Calculated properties

* C5FeSe5 (C2/c), -1% biaxial strain in the (100) plane: rVV10 V/N 24.2 Å^3/atom
* Cu2Co7Ni (P3m1), at 20 GPa: GGA-PBEsol V/N 9.8 Å^3/atom
* Ag2ZnSiSSe3 (Cm), -2.4% biaxial strain in the (001) plane: r²SCAN V/N 23.0 Å^3/atom
* trigonal ordered Zr0.75Ti0.25Sb0.5As0.5 (P-3m1), ordered, space group P3m1, 5% unlike pairs: r²SCAN V/N 21.6 Å^3/atom
* monoclinic Ba-Ag-Ni-Al compound BaAgNiAl5 (C2/m), -0.75% strain applied along the [010] axis: GGA-PBEsol V/N 19.0 Å^3/atom
* monoclinic ordered GeTe0.2Se0.8 (C2/m), at p = 3 GPa: GGA-PBEsol V/N 21.3 Å^3/atom
* trigonal VPtS3Se (P3m1), nonmagnetic calculation: r²SCAN+D3(BJ) V/N 19.0 Å^3/atom
* tetragonal CaNi2GeSi (P4/nmm): HSE V/N 15.5 Å^3/atom
* orthorhombic Al2Se3 (aluminum selenide) (Pna21): PET-MAD-S 1.6 (machine-learned potential) V/N 22.1 Å^3/atom [lab value: Al2Se3 (Cc): volume 24.63 Å³/atom (diffraction)]
* RuCo2NiGe4 (Pm): GGA-PBEsol V/N 13.3 Å^3/atom
* Cs2RbAsF6 (Fm-3m), -2.4% biaxial strain in the (110) plane: HSE V/N 20.9 Å^3/atom
* bcc argon (Im-3m), at p = 4 GPa: r²SCAN+D3(BJ) V/N 26.2 Å^3/atom
* tetragonal Rh-Ir-Al compound Rh3IrAl4 (P4/mmm): HSE V/N 13.1 Å^3/atom
* tetragonal ordered Zn0.5Hg0.5Se (P-4m2): TM V/N 25.6 Å^3/atom
* rhombohedral AlSb (aluminum antimonide) (R-3m): PET-OMAD-S (machine-learned potential) V/N 22.2 Å^3/atom [lab value: AlSb (F-43m): volume 28.86 Å³/atom (diffraction)]
* orthorhombic Au-Cu compound Au3Cu (Pmmn): EAM (force field) V/N 15.3 Å^3/atom [lab value: Au3Cu (Pm-3m): volume 15.76 Å³/atom (diffraction)]
* Cu3AuAg2Zn8 (Pm), at 2.5 GPa: GGA-PBEsol (remark: doubtful: the cell's symmetry or starting geometry may have kept it from a lower structure) V/N 13.9 Å^3/atom
* trigonal Ba-Ni-Zn compound Ba6NiZn (P-31c): GGA-PBEsol V/N 47.5 Å^3/atom
* Cu2SiSe3 (P21/c), +0.75% biaxial strain in the (001) plane: GGA-PBEsol V/N 20.2 Å^3/atom
* A15 Ta3Sn, +3% strain applied along the [111] axis: PET-OMat-S (machine-learned potential) V/N 19.0 Å^3/atom [lab value: unstrained Ta3Sn (Pm-3n): volume 18.36 Å³/atom (diffraction)]
* ScIr2Hf (Fm-3m): r²SCAN V/N 17.1 Å^3/atom
* tetragonal Rb5AgO2Te (P4/mmm): GGA-PBEsol V/N 33.3 Å^3/atom
* orthorhombic LaHfNO2 (Pmma), at p = 2.5 GPa: GGA-PBEsol V/N 13.6 Å^3/atom
* monoclinic Ru-Ni-Al compound Ru4NiAl5 (C2/m): r²SCAN V/N 13.0 Å^3/atom